Simulation summary

We ran PBEsol on ordered FeS0.5Se0.5 in P-6m2 (at 4 GPa) and found that its lattice constant a is 3.339 Å, its lattice constant c is 5.142 Å, its density is 7.448 g/cm³, its mean distance to the nearest neighbour is 2.290 Å, its shortest distance from S to its first shell of neighbours is 2.261 Å and its longest distance from S to its first shell of neighbours is 2.261 Å.

When WTi2VSi4 in Pmm2 (-2.25% biaxial strain in the (001) plane) is calculated with PBE, the lattice constant a is 3.053 Å, the lattice constant b is 7.712 Å, the lattice constant c is 4.840 Å, the density is 6.452 g/cm³, the mean distance to the nearest neighbour is 2.537 Å and the shortest distance from Si to its first shell of neighbours is 2.495 Å.

When Hf2ZrS6 in P-3m1 (-0.75% biaxial strain in the (0001) plane) is calculated with PBE+D3(BJ), the lattice constant a is 3.583 Å, the lattice constant c is 17.27 Å, the density is 5.538 g/cm³, the mean distance to the nearest neighbour is 2.537 Å, the shortest distance from Hf to its first shell of neighbours is 2.533 Å and the longest distance from Hf to its first shell of neighbours is 2.533 Å.

When KAlMo2O8 in P-3m1 (at 1.5 GPa) is calculated with PBEsol, the lattice constant a is 5.530 Å, the lattice constant c is 6.832 Å, the density is 3.542 g/cm³, the mean distance to the nearest neighbour is 1.849 Å, the shortest distance from Mo to its first shell of neighbours is 1.728 Å and the longest distance from Mo to its first shell of neighbours is 1.775 Å. When KAlMo2O8 (P-3m1) at ambient pressure is measured, a = 5.545, c = 7.07 Å and the density is 3.42 g/cm³ (directly measured density).

We ran PBEsol on Cs3Cu8Se6 in C2/m (+1% biaxial strain in the (001) plane) and found that its lattice constant a is 18.98 Å, its lattice constant b is 4.016 Å, its lattice constant c is 10.34 Å, its density is 6.160 g/cm³, its mean distance to the nearest neighbour is 2.585 Å and its shortest distance from Cu to its first shell of neighbours is 2.346 Å. As measured, Cs3Cu8Se6 (C2/m) has a = 19.076, b = 4.078, c = 10.449 Å (diffraction, on the paper's own axes).

We ran PBEsol on IrCS4 in P21/c (-0.75% uniaxial strain along [100]) and found that its lattice constant a is 6.885 Å, its lattice constant b is 5.673 Å, its lattice constant c is 5.712 Å, its density is 5.274 g/cm³, its mean distance to the nearest neighbour is 1.896 Å and its shortest distance from C to its first shell of neighbours is 1.572 Å.

We ran PBE on SiGe in Pmma (+2.4% uniaxial strain along [001]) and found that its lattice constant a is 3.934 Å, its lattice constant b is 3.939 Å, its lattice constant c is 5.731 Å, its density is 3.766 g/cm³, its mean distance to the nearest neighbour is 2.414 Å and its shortest distance from Ge to its first shell of neighbours is 2.434 Å.

When ordered Mg0.5Zn0.5O in P3m1 (+3.6% uniaxial strain along [0001]) is calculated with PBE, the lattice constant a is 3.267 Å, the lattice constant c is 5.395 Å, the density is 4.053 g/cm³, the mean distance to the nearest neighbour is 2.003 Å, the shortest distance from Mg to its first shell of neighbours is 1.989 Å and the longest distance from Mg to its first shell of neighbours is 2.022 Å.

We ran PBEsol on TiTa2V5C4 in P3m1 (-1.5% biaxial strain in the (0001) plane) and found that its lattice constant a is 2.906 Å, its lattice constant c is 18.69 Å, its density is 8.655 g/cm³, its mean distance to the nearest neighbour is 2.039 Å, its shortest distance from Ti to its first shell of neighbours is 2.094 Å and its longest distance from Ti to its first shell of neighbours is 2.094 Å.

We ran PBEsol on ordered PbS0.5Te0.5 in C2/m (R-3m order) and found that its lattice constant a is 7.557 Å, its lattice constant b is 13.09 Å, its lattice constant c is 7.548 Å, its density is 8.125 g/cm³ and its mean distance to the nearest neighbour is 3.034 Å.

We ran LDA on ordered Na0.5Li0.5Ta0.5Nb0.5O3 in R3 and found that its lattice constant a is 5.271 Å, its lattice constant c is 13.66 Å, its density is 6.058 g/cm³ and its mean distance to the nearest neighbour is 1.961 Å.

When YBiTe3 in R3m (+0.8% biaxial strain in the (0001) plane) is calculated with PBE+D3(BJ), the lattice constant a is 4.358 Å, the lattice constant c is 30.53 Å, the density is 6.753 g/cm³, the mean distance to the nearest neighbour is 3.042 Å, the shortest distance from Te to its first shell of neighbours is 3.001 Å and the longest distance from Te to its first shell of neighbours is 3.329 Å. Experiment gives unstrained YBiTe3 (Bi2Te2S type, R-3m) a density of 6.7 g/cm³ (X-ray density).

We ran PBE on HfCoSn in P-62c and found that its lattice constant a is 7.113 Å and its lattice constant c is 7.146 Å. Measurements on it find a = 7.131, c = 7.054 Å (single crystal, single-crystal X-ray diffraction).

When ordered Sn0.5Ge0.25Si0.25 in Pm is calculated with PBE, the lattice constant a is 7.498 Å, the lattice constant b is 4.323 Å, the lattice constant c is 14.18 Å, the density is 4.887 g/cm³, the mean distance to the nearest neighbour is 2.563 Å and the β of the conventional cell is 90.17 °.

We ran PBE+D3(BJ) on t-barium tin tetrafluoride (+3% uniaxial strain along [110]) and found that its lattice constant a is 4.442 Å, its lattice constant c is 10.74 Å, its density is 5.207 g/cm³, its mean distance to the nearest neighbour is 2.346 Å, its shortest distance from F to its first shell of neighbours is 2.087 Å and its longest distance from F to its first shell of neighbours is 2.644 Å. Experiment gives unstrained BaSnF4 (tetragonal ordered fluorite-type, P4/nmm) a = 4.354 Å (powder, diffraction). Experiment gives unstrained BaSnF4 (tetragonal, P4/nmm) a density of 5.15 g/cm³ (X-ray density).

We ran PBE on W2Ag in Fmmm (+0.75% uniaxial strain along [100]) and found that its lattice constant a is 3.220 Å, its lattice constant b is 4.410 Å, its lattice constant c is 14.04 Å, its density is 15.84 g/cm³, its mean distance to the nearest neighbour is 2.728 Å and its shortest distance from W to its first shell of neighbours is 2.727 Å.